First-principles data

melt-quenched amorphous InGaZnO₄ (quench rate 3 K/ps), In atom (with a share of the trapped electrons; neighbours O at 2.09, 2.09 and 2.15 Å; nearest metal Ga at 2.62 Å; 3.93 Å from the defect) at interstitial H (charge -1; as a hydroxyl; nearest metals Ga at 2.2 Å, In at 2.5 Å, Zn at 2.6 Å, Ga at 2.7 Å and Ga at 2.8 Å) | LAK on r2SCAN geometries (remark: such values missed their lab check, which had only other elements; a learned potential made the glass; it may ionize in a larger cell; metals trap two of the electrons, and in HSE06 such forms are almost never as stable as charge +1; includes a lasting rearrangement of the glass) | C_Q(¹¹⁵In) -322 MHz | asymmetry parameter η of the electric field gradient tensor 0.72
polar orthorhombic (Pca21) Hf0.5Zr0.5O2 with La on 6.25% of the cation sites, Ge on 3.12% of the cation sites and compensating vacancies on 1.56% of the O sites, stress-free, one quasi-random Zr15Hf14La2GeO63 cell, lowest unconstrained path found for polarization reversal in 32 formula units | GGA-PBEsol (remark: not checked against measurements) | ΔEsw (switching barrier) 23.0 meV per formula unit
dissociation of aqueous [ZrCl(OH)₃(H₂O)₂] into H⁺ and [ZrCl(OH)₄(H₂O)]⁻ | r2SCAN-D4/SMD//B3LYP-D4 with 12 explicit outer waters (remark: the same calculation in ωB97M-V/SMD missed its lab check; the method's mean absolute error on like measurements is 2.6 log units; a species may have a lower form) | −log₁₀ Ka (T = 25 °C) 4.3
gaseous Rh(acac)3, acac: acetylacetonato | ωB97M-V//PBE0-D3(BJ) | ground-spin-state multiplicity 1
lithium–sulfur neutral-atom pair in isolation, lowest electronic state found, relative to the separate atoms | scalar-relativistic MP2 (remark: not checked against measurements; less sure, as one determinant describes the pair poorly) | interaction energy at a separation of 0.2 Å 1197.9 eV
one Ni atom on free-standing pristine monolayer 1H-MoS2, at 4% biaxial tension, where it lands, in a periodic sheet of 81 atoms | HSE06+rVV10 on r2SCAN+rVV10 geometries | highest occupied level relative to vacuum on the atom side -5.98 eV | lowest unoccupied molecular orbital (LUMO) energy with respect to the vacuum on the atom's side of the sheet -4.81 eV
AlF₂ adsorbed on the W (110) facet | rev-vdW-DF2 (remark: this method missed its lab check) | reaction energy of formation from solid aluminum, gaseous HF and gaseous H₂ -4.02 eV
H_i near the m-HfO₂(001)/a-SiO₂ interface, 2.3 Å into the monoclinic HfO2 from interface 2, bonded to 1 O at charge +1, bonded to 2 Hf at charge -1 | HSE (remark: one site in one model; its depth differs with its charge; this method missed its lab check; includes rebonding) | mass-weighted structural difference between the equilibrium geometries in charge states +1 and -1 12.7 amu^½ Å
interstitial H defect in the near-interface region of an Al₂O₃/4H-SiC(0001) stack, 4.9 Å into the amorphous Al2O3 from interface 1, the Si face, (0001), of 4H-SiC against Al2O3, bonded to 1 O at charge +1, bonded to 2 Al at charge -1 | TASK (remark: one site in one model; one charge is only metastable; the same calculation in HSE06 missed its lab check) | +1/0 trap level above the valence band edge of 4H-SiC 3.28 eV
Si0.5Ge0.5(100)-(2×1), with one F on each dimer atom, etch step (*Si)SiF3 + *Ge-F → *Si + *Ge + SiF4(g) (SiF4 leaving, with a neighbour's F; once the site has reacted with 2 F2), at a site where one Si atom starts bonded to F at 1.56, F at 1.59, F at 1.60, Si at 2.34 Å, 1.22 nm² cell | r2SCAN+rVV10 (remark: this method missed its lab check on desorption; one random arrangement of the alloy) | ΔE_rxn (to separated products) 0.19 eV | reaction energy of the product desorption step 0.41 eV
monoclinic ZrO₂, Si_{O} center, on the 4e site with 3 Zr + 1 O neighbours at a mean 2.21 Å | HSE | nearest-neighbour Si–O distance, charge state +6 1.61 Å | Si off-site displacement, q = +6 2.52 Å | nearest-neighbour Si–O distance, charge state +4 1.66 Å | Si off-site displacement, q = +4 1.36 Å | nearest-neighbour Si–O distance, charge state +2 1.71 Å | Si off-site displacement, q = +2 1.39 Å
AlMe2Cl adsorbed on dried amorphous SiO2, with strained, exposed Si and 1.4 free OH per nm², coverage 0.69 per nm², reacted: split into AlCH3Cl (on O) and CH3 (on Si), 1 Al-C bond opened | rev-vdW-DF2//r2SCAN+rVV10 (remark: the same calculation in r2SCAN+rVV10 missed its lab check; one small patch, and a learned potential made the glass; counts from the monomer, though the vapour can be largely dimers; the surface is metastable, as it has a lower form; other products may be lower) | reactive adsorption energy from the gas (negative if exothermic) -3.32 eV
gas-phase reaction YCl2(OMe) → YCl2 + OMe | ωB97M(2)//PBE0-D3(BJ) (remark: not checked against measurements) | bond dissociation enthalpy (BDE) at 298 K 485.9 kJ/mol
gas-phase dissociative ionization e⁻ + RuCpCl(CO) → RuCl(CO)⁺ + Cp + 2 e⁻ | PBE0-D3(BJ)//ωB97X-D3(BJ) (remark: not checked against measurements) | minimum energy thermochemically required for the reaction at 0 K 12.47 eV
(001)-oriented SrRuO₃/P4mm-BaTiO₃/SrRuO₃ heterostructure with SrO-terminated electrodes under short-circuit boundary conditions, 17 cation planes thick, ending in TiO2, at -1% biaxial strain, cubic perovskite SrRuO3 strained to fit the film, abrupt single-domain model | PBEsol on r2SCAN+rVV10 geometries (remark: the same calculation in r2SCAN+rVV10 missed its lab check; sensitive to spin; a band edge is near the Fermi level in r2SCAN+rVV10, so carriers may spill into the film; includes any change in the interface's bonding) | ferroelectric modulation of the electron barrier height (polarisation away from minus towards the electrode) 0.89 eV
SiGe (F-43m) with Pb on 6.25% of the Si sites (1.5×10²¹ cm⁻³), ordered alloy, periodic array of neutral dopants, at the undoped r2SCAN lattice | r²SCAN (remark: not checked against measurements) | mean lattice strain Δa/a on cell relaxation 0.772 % | ratio of linear lattice strain to dopant concentration, ε/N 5.27 Å³ | calculated Eg(strained) − Eg(unstrained) for the dopant-induced lattice strain alone 0.036 eV
reaction Ir(acac)* → Ir* + acac* on Ir(211), acac: acetylacetonate | rev-vdW-DF2 (remark: this method puts whole depositions too far uphill) | energy of reaction with all species adsorbed separately -0.15 eV
BH2Br adsorbed on Mo(321) | rev-vdW-DF2 (remark: some starts fell apart, so it may be short-lived) | d(B_ads–Mo_surf), shortest 2.26 Å | d(H_ads–Mo_surf), shortest 1.97 Å | d(Br_ads–Mo_surf), shortest 2.71 Å | B-H bond length of the adsorbed species 1.27 Å | B-Br bond length of the adsorbed species 2.19 Å
a-HfO₂ (6.7 OH/nm²), N atom (bonded to 2 C and Hf; accepting an H bond from O) of intact adsorbed Hf(NMe2)4, coverage 0.84 per nm² | HSE06 ΔSCF on r2SCAN+rVV10 geometries (remark: its lab check passed, but had no case like this; one small patch, and a learned potential made the glass; at best metastable, as a reacted form is lower; a bond of the surface opens) | EB(N 1s) (adsorbate-free surface E_vac = 0, calibrated to one experimental line) 402.76 eV
amorphous In-Ga-Zn oxide (In:Ga:Zn = 1:2:1), In atom (bonded to 5 O at 2.10 to 2.20 Å), defect-free, quenched sample 1 | LAK on r2SCAN geometries (remark: such values missed their lab check, which had only other elements; a learned potential made the glass) | C_Q(¹¹⁵In) 231 MHz
Si(100) (2×1) reconstructed surface with every dimer atom capped by one Cl, SiHCl3 adsorbed, 1.18 nm² cell | HSE06-D3(BJ)//r2SCAN+rVV10 (remark: not checked against measurements) | energy of molecular adsorption, with negative values meaning bound -0.33 eV
a free-standing (100) film of 6 cation layers cut from antipolar orthorhombic (Pbca) Hf0.5Zr0.5O2, indexed on a 10.0 × 5.2 × 5.1 Å cell, Hf and Zr in alternate planes, with 2 × (O replaced by NH) on each face per 27 Å² cell | r2SCAN+rVV10 (remark: not checked against measurements) | ⟨M–NH₂⟩ bond length for surface NH₂ shared by 2 metal centers 2.28 Å | average Bader charge on surface NH₂ groups coordinated to 2 metal atoms -0.62 e | avg. bond length of surface O (CN = 2) 2.00 Å | avg. Bader charge of surface O (CN = 2) -1.28 e | avg. bond length of surface O (CN = 4) 2.21 Å | avg. Bader charge of surface O (CN = 4) -1.38 e
Sb adatom on a free-standing h-BN monolayer with a 21.8° 5-7 grain boundary with N-N bonds | HSE06+rVV10 on r2SCAN+rVV10 geometries (remark: the same calculation in r2SCAN+rVV10 missed its lab check) | binding strength at the deepest site, measured from the isolated atom (positive if bound) 0.84 eV | transition-state energy for penetration relative to the free atom 3.37 eV | most favourable site energy, adatom on the perfect sheet taken as zero -0.67 eV | transition-state energy for passing through the sheet, relative to an adatom on the pristine sheet 3.54 eV
orthorhombic LaScO₃ in Pnma | DFT-LDA (remark: this method missed its lab check) | calculated energy band gap 3.9 eV [lab value: band gap 6.0 eV (onset of optical conductivity)]